Computed values

Crystal  Symmetry  Method  Remark  Result  lab value
Na2LiNi3O8  R-3m  r2SCAN+U  the magnetic order is undecided  largest atomic moment 0.16 μB; magnetisation 0.08 T; size of the spin polarisation at Fermi level 100 %; lead of parallel spins over the best other order 0.0 meV per magnetic atom  -
Hf8Fe11Co4Zn  C2/m  r²SCAN  -  largest atomic moment 2.54 μB; lead of parallel spins over the best other order 93 meV per magnetic atom  -
Ag2MnTeO6  R3  r2SCAN+U  -  largest atomic moment 2.69 μB; magnetisation 0.27 T; lead of parallel spins over the best other order 1 meV per magnetic atom  -
NpRu2Si2  I4/mmm  PBE  -  largest atomic moment 3.45 μB; magnetisation 0.50 T; size of the spin polarisation at Fermi level 29 %; lead of parallel spins over the best other order 13 meV per magnetic atom  ordered moment = 1.5 μB (for Np)
Ce2Rh3Ga  R-3m  r²SCAN  -  largest atomic moment 0.66 μB; magnetisation 0.15 T; size of the spin polarisation at Fermi level 40 %  -
Na2MnF5  P4/m  r2SCAN+U  -  largest atomic moment 3.29 μB; magnetisation 0.00 T; lead of parallel spins over the best other order -56 meV per magnetic atom  -
ZnMnF4  P2/c  r2SCAN+U  -  largest atomic moment 4.25 μB; magnetisation 0.00 T; lead of parallel spins over the best other order -1 meV per magnetic atom  -
PbCr3O6  C2/m  r2SCAN+rVV10  -  largest atomic moment 2.21 μB; magnetisation 0.00 T; size of the spin polarisation at Fermi level 0.0 %; lead of parallel spins over the best other order -11 meV per magnetic atom  -
Cr5V3O16  P1  r2SCAN+U  -  largest atomic moment 2.27 μB; magnetisation 0.65 T; size of the spin polarisation at Fermi level 100 %; lead of parallel spins over the best other order 13 meV per magnetic atom  -
AlCrVS4  Pmc21  r²SCAN  -  largest atomic moment 2.78 μB; magnetisation 0.00 T; lead of parallel spins over the best other order -97 meV per magnetic atom  -
AgFeO3  P4/mbm  r²SCAN  -  largest atomic moment 2.92 μB; magnetisation 0.68 T; size of the spin polarisation at Fermi level 46 %; lead of parallel spins over the best other order 6 meV per magnetic atom  -
Cr7Se9Cl3  P1  r²SCAN  -  largest atomic moment 3.01 μB; magnetisation 0.59 T; lead of parallel spins over the best other order 6 meV per magnetic atom  -
K2CrCl4  P-1  r2SCAN+rVV10  -  largest atomic moment 3.40 μB; magnetisation 0.00 T; lead of parallel spins over the best other order -3 meV per magnetic atom  -
stannite-type copper manganese tin selenide  -  r²SCAN  -  largest atomic moment 4.26 μB; magnetisation 0.00 T  -
ZrMoPd6  I41/amd  r²SCAN  the magnetic order is undecided  largest atomic moment 0.33 μB; magnetisation 0.00 T; size of the spin polarisation at Fermi level 0.0 %; lead of parallel spins over the best other order -3 meV per magnetic atom  -
GdHg2  P6/mmm  r²SCAN  -  largest atomic moment 7.32 μB; magnetisation 1.22 T; size of the spin polarisation at Fermi level 26 %; lead of parallel spins over the best other order 5 meV per magnetic atom  -
LuMnFeO4  R3m  r2SCAN+U+rVV10  -  largest atomic moment 4.02 μB; magnetisation 0.00 T; lead of parallel spins over the best other order -146 meV per magnetic atom  -
CoAsO4  I-4  r2SCAN+U  -  largest atomic moment 2.89 μB; magnetisation 0.00 T; lead of parallel spins over the best other order -10 meV per magnetic atom  -
Mn4Os  I4/m  r²SCAN  -  largest atomic moment 3.55 μB; magnetisation 0.00 T; size of the spin polarisation at Fermi level 0.0 %; lead of parallel spins over the best other order -318 meV per magnetic atom  -
Ca2MnCoH8  Amm2  PBEsol  the magnetic order is undecided  largest atomic moment 1.05 μB; magnetisation 0.00 T; size of the spin polarisation at Fermi level 0.0 %; lead of parallel spins over the best other order -3 meV per magnetic atom  -
K2NiCl6  Fm-3m  r2SCAN+rVV10  -  largest atomic moment 1.77 μB; magnetisation 0.22 T  -
Mg2AlV2O6  C2/m  r2SCAN+rVV10  -  largest atomic moment 1.84 μB; magnetisation 0.00 T; size of the spin polarisation at Fermi level 0.0 %; lead of parallel spins over the best other order -41.6 meV per magnetic atom  -
CrNbOF5  P1  r2SCAN+U  -  largest atomic moment 3.05 μB; magnetisation 0.00 T; lead of parallel spins over the best other order -3 meV per magnetic atom  -
Ac2CoMoO6  P-1  r2SCAN+U  -  largest atomic moment 2.61 μB; magnetisation 0.00 T; lead of parallel spins over the best other order -11 meV per magnetic atom  -